DFT results

r2SCAN meta-GGA gives gasparite-(La) (lanthanum orthoarsenate) (window: 700 1400) a Raman shift of the strongest line from 700 to 1400 cm⁻¹ of 851 cm-1, a Raman scattering efficiency of the strongest peak in the 700–1400 cm⁻¹ range of 165.6 10⁻⁹ per cm and steradian, a differential Raman cross-section per unit volume summed over all non-LO lines between 700 and 1400 cm⁻¹ of 284.1 10⁻⁹ per cm and steradian, a Raman area ratio A_peak/A_total (strongest peak within 700–1400 cm⁻¹ over full spectrum) of 27 % and a highest zone-centre vibrational wavenumber excluding the longitudinal-optical (LO) shift of 866 cm-1.
r2SCAN meta-GGA gives KIO2F2 (potassium difluorodioxoiodate) (space group Pca2_1) (window: 700 1400) a Raman shift of the strongest line from 700 to 1400 cm⁻¹ of 808 cm-1, a Raman scattering efficiency of the strongest peak in the 700–1400 cm⁻¹ range of 238.6 10⁻⁹ per cm and steradian, a differential Raman cross-section per unit volume summed over all non-LO lines between 700 and 1400 cm⁻¹ of 499.3 10⁻⁹ per cm and steradian, a Raman area ratio A_peak/A_total (strongest peak within 700–1400 cm⁻¹ over full spectrum) of 24 % and a highest zone-centre vibrational wavenumber excluding the longitudinal-optical (LO) shift of 852 cm-1.
r2SCAN meta-GGA gives BaHfV2O8 (space group P-3m1) (remark: with a line 86% as strong at 780 cm⁻¹) a Raman shift of the strongest line from 700 to 1400 cm⁻¹ of 956 cm-1.
vdW-DF3-opt2 gives ZrO2 (zirconium(IV) oxide) (space group Pbcn) (window: 700 1400) a Raman shift of the strongest line from 700 to 1400 cm⁻¹ of 753 cm-1 and a highest zone-centre vibrational wavenumber excluding the longitudinal-optical (LO) shift of 753 cm-1. When ZrO2 (monoclinic, P21/c) is measured, the highest zone-centre phonon is 753 cm⁻¹ (powder, Raman spectroscopy).
r2SCAN meta-GGA gives ZrP2O6 (space group R-3) (window: 700 1400) a Raman shift of the strongest line from 700 to 1400 cm⁻¹ of 1057 cm-1, a Raman scattering efficiency of the strongest peak in the 700–1400 cm⁻¹ range of 295.3 10⁻⁹ per cm and steradian, a differential Raman cross-section per unit volume summed over all non-LO lines between 700 and 1400 cm⁻¹ of 305.5 10⁻⁹ per cm and steradian, an area fraction of the most intense Raman band in the 700–1400 cm⁻¹ range among all bands above 50 cm⁻¹ (excluding longitudinal modes) of 69 % and a highest zone-centre vibrational wavenumber excluding the longitudinal-optical (LO) shift of 1145 cm-1.